First-principles data

When hexagonal C2PSiV4 (No. 187) is calculated with r2SCAN, the resistivity from phonons at 300 K (in the basal plane) is 35.14 μΩ cm, the resistivity from phonons at 300 K (along c) is 25.09 μΩ cm, the electron-phonon coupling constant λ is 0.514 and the electrons' mean free path at 300 K is 4.044 nm. We ran GW (G0W0 from HSE06) on rhombohedral MgGeO3 (magnesium metagermanate) (No. 155) and found that its calculated band gap is 6.19 eV. Measurements on MgGeO3 (Pbca) find an optical gap of 5.68 eV (polycrystal, 295 K, diffuse reflectance). We ran PBEsol on orthorhombic OsPd5 (No. 65) and found that its elastic Debye temperature is 359.3 K. When rhombohedral ordered Mg0.4Zn0.6S (No. 160) is calculated with BEEF-vdW, the volume is 21.5 Å³/atom. We ran PBEsol on hexagonal ordered Ta2CSi0.5Ge0.5 (No. 187) and found that its formation energy is -0.59 eV/atom. We ran GAM on rhombohedral CuNi2PdSc4 (No. 166) (+1% biaxial strain parallel to (10-10), zero out-of-plane strain) and found that its density of states within about 0.2 eV of the Fermi level is 0.766 states/eV per atom, its energy relative to the unstrained cell is 1.924 meV/atom and its mean in-plane stress, positive in tension is 2.060 GPa. When rhombohedral CGe3Si3Sn (No. 160) is calculated with GFN1-xTB (tight binding), the density of states within about 0.2 eV of the Fermi level is 0.119 states/eV per atom. We ran PBEsol+DMFT on tetragonal ordered MnIn0.5Al0.5 (No. 123) and found that its calculated band gap is 0.00 eV. We ran PBEsol on hexagonal AsC2GeZr4 (No. 187) and found that its volume is 16.1 Å³/atom. We ran r2SCAN on rhombohedral In2O6SnZn (No. 148) and found that its volume is 12.4 Å³/atom. When tetragonal Au3CaMg2 (No. 123) is calculated with HSE06, the formation energy is -0.62 eV/atom. We ran r2SCAN on orthorhombic ordered Sn0.5Si0.5O2 (No. 30) and found that its lowest optical phonon at the zone centre (negative if imaginary) is 147.5 cm⁻¹, its mean electronic relative permittivity is 3.819 and its long-wavelength refractive index (mean over directions) is 1.954. When rhombohedral Bi2CaO6Pd (No. 146) is calculated with r2SCAN (remark: doubtful: two programs disagree under PBEsol), the hole mass (harmonic mean over directions) is 1.767 m_e. We ran PET-OMAD-S (machine-learned potential) on monoclinic BiIn2SbSe4 (No. 10) (+1.6% biaxial strain parallel to (001), zero out-of-plane strain) and found that its energy relative to the unstrained cell is 4.201 meV/atom and its mean in-plane stress, positive in tension is 1.504 GPa. We ran r2SCAN on tetragonal ordered Cd0.2Hg0.4Zn0.4Se (No. 119) and found that its hole mass (harmonic mean over directions) is 0.129 m_e. We ran evGW@r2SCAN on orthorhombic ordered Sr0.5Ca0.5Br2 (No. 65) and found that its calculated band gap is 8.12 eV. We ran PBEsol on orthorhombic Al2As3In (No. 44) ((001) in-plane biaxial strain of -2.4%) and found that its volume is 23.9 Å³/atom. When trigonal K2Mg2O7Si2 (No. 162) is calculated with evGW@r2SCAN, the calculated smallest direct gap is 9.083 eV. We ran PBEsol on Ag4SrPbO4 (C2) and found that its volume is 17.4 Å³/atom. We ran PBEsol on orthorhombic Ag3Au2 (No. 71) and found that its density of states within about 0.2 eV of the Fermi level is 0.255 states/eV per atom, its shear modulus (Hill average) is 36.18 GPa, its Young's modulus (Hill average) is 99.98 GPa, its Poisson's ratio (Hill average) is 0.382, its longitudinal speed of sound in a polycrystal is 3.646 km/s and its transverse speed of sound in a polycrystal is 1.595 km/s. When trigonal Ba3Nb2O9Sr (No. 164) ((10-10) in-plane biaxial strain of -4.5%) is calculated with HSE06, the lowest optical phonon at the zone centre (negative if imaginary) is -119.2 cm⁻¹. We ran TM on tetragonal GeRu3Si2 (No. 123) and found that its density of states within about 0.2 eV of the Fermi level is 0.140 states/eV per atom. We ran CAM-B3LYP on trigonal ordered Hf0.8Ti0.2S1.2Se0.8 (No. 156) and found that its calculated band gap is 3.44 eV. We ran r2SCAN on rhombohedral ordered Cd0.2Zn0.8S0.4Te0.6 (No. 160) and found that its electron effective mass is 0.16 m_e. When rhombohedral Al3In2N3P2 (No. 160) is calculated with PET-OMAD-S (machine-learned potential), the bulk modulus is 111 GPa. When monoclinic C2LiO2 (No. 12) ((010) in-plane biaxial strain of -1%) is calculated with r2SCAN, the lowest optical phonon at the zone centre (negative if imaginary) is 87.86 cm⁻¹. We ran HSE06 on InNbO4 (I41/a) and found that its calculated smallest direct gap is 3.945 eV. We ran LDA on Nb4Ta4SiGe3 (Amm2) (remark: doubtful) and found that its density of states within about 0.4 eV of the Fermi level is 0.561 states/eV per atom. When rhombohedral MnNiSrZn (No. 160) is calculated with MACE-MPA-0 (machine-learned potential), the elastic constant C44 is 12.75 GPa, the Poisson's ratio (Hill average) is 0.296, the longitudinal speed of sound in a polycrystal is 4.097 km/s, the transverse speed of sound in a polycrystal is 2.207 km/s and the elastic Debye temperature is 262.4 K. We ran SevenNet-0 (machine-learned potential) on V4FeMo3 (Fmmm) (remark: without LO-TO splitting) and found that its highest zone-center phonon is 220 cm-1. We ran r2SCAN on orthorhombic MnNb5 (No. 65) (remark: without LO-TO splitting) and found that its highest zone-center phonon is 251 cm-1. We ran HSE12s on orthorhombic BaLa2Zn2 (No. 65) and found that its elastic Debye temperature is 148.8 K.